DFT results

Crystal & Symmetry & Case & experiment & Method & V/N [Å³ per atom] \\
\hline
Sn$_{2}$CdO$_{2}$I$_{2}$ & C2/m, #12 & - & - & rVV10 & 25.7 \\
C$_{6}$H$_{14}$N$_{8}$NiO$_{2}$ & P2$_{1}$/c, #14 & under an applied pressure of 2 GPa & C6H14N8NiO2 (P21/c) at ambient pressure: volume 8.97 Å³/atom (100 K, diffraction) & r²SCAN+rVV10 & 7.8 \\
Ni3B2 & Immm & +1% uniaxial strain along [001] & - & r2SCAN & 8.4 \\
Cd$_{2}$Sn$_{2}$SiO$_{8}$ & C2/m, #12 & under an applied pressure of 10 GPa & - & PBEsol & 11.1 \\